First-principles data

1. C15 CsBi2: rev-vdW-DF2 lattice constant a 9.709 Å; vs experiment: a = 9.76 Å (C15 Cu2Mg type)
2. ZrCl4 in P2/c: rev-vdW-DF2 lattice constant a 6.320 Å, lattice constant b 7.394 Å, lattice constant c 6.216 Å, cell angle β 108.86 degrees; vs experiment: a = 6.361, b = 7.407, c = 6.256 Å (X-ray diffraction, on the paper's own axes)
3. rhombohedral GaF3 in R-3c, #167: DFT-LDA lattice constant a 4.818 Å, lattice constant c 12.995 Å; vs experiment: a = 5, c = 12.97 Å (VF3 type)
4. cubic OsTe2 in Pa-3, #205: vdW-DF3-opt2 lattice constant a 6.444 Å; vs experiment: a = 6.425 Å (C2)
5. beta-CdTeO3: HSE06 hybrid DFT lattice constant a 7.590 Å, lattice constant b 14.462 Å, lattice constant c 11.187 Å; vs experiment: a = 7.458, b = 14.522, c = 11.046 Å (293 K, diffraction, on the paper's own axes)
6. tetragonal RuIn3 in P42/mnm, #136: BLYP lattice constant a 7.217 Å, lattice constant c 7.576 Å; vs experiment: a = 7.003, c = 7.247 Å (diffraction)
7. defect chalcopyrite HgIn2Se4: PBE0 lattice constant a 5.948 Å, lattice constant c 11.663 Å; vs experiment: a = 5.764, c = 11.8 Å (defect chalcopyrite, 298 K)
8. olivine-type Mg2GeSe4: r2SCAN0 lattice constant a 13.446 Å, lattice constant b 7.821 Å, lattice constant c 6.314 Å
9. diamond cubic Si in Fd-3m: B3LYP lattice constant a 5.486 Å; vs experiment: a = 5.431 Å (crystalline)
10. monoclinic NbSe3 in P21/m, #11: MS2 lattice constant a 10.352 Å, lattice constant b 3.483 Å, lattice constant c 15.798 Å, cell angle β 110.25 degrees
11. cubic perovskite BaZrO3: BEEF-vdW lattice constant a 4.239 Å; vs experiment: a = 4.193 Å (cubic perovskite)
12. GdNi in Cmcm: vdW-DF2 lattice constant a 3.844 Å, lattice constant b 10.703 Å, lattice constant c 4.323 Å; vs experiment: a = 3.778, b = 10.365, c = 4.221 Å (diffraction, on the paper's own axes)
13. Heusler Ni2VGa: r2SCAN0 lattice constant a 5.860 Å; vs experiment: a = 5.806 Å (diffraction)
14. α-AlH3: DFT-LDA lattice constant a 4.295 Å, lattice constant c 11.687 Å; vs experiment: a = 4.449, c = 11.804 Å (α)
15. tetragonal LaCuOTe in P4/nmm, #129: optB88-vdW lattice constant a 4.188 Å, lattice constant c 9.375 Å; vs experiment: a = 4.181, c = 9.344 Å
16. MnP-type IrSi: HSE06+D3 lattice constant a 5.513 Å, lattice constant b 3.080 Å, lattice constant c 6.314 Å; vs experiment: a = 5.546 Å (powder, on the paper's own axes)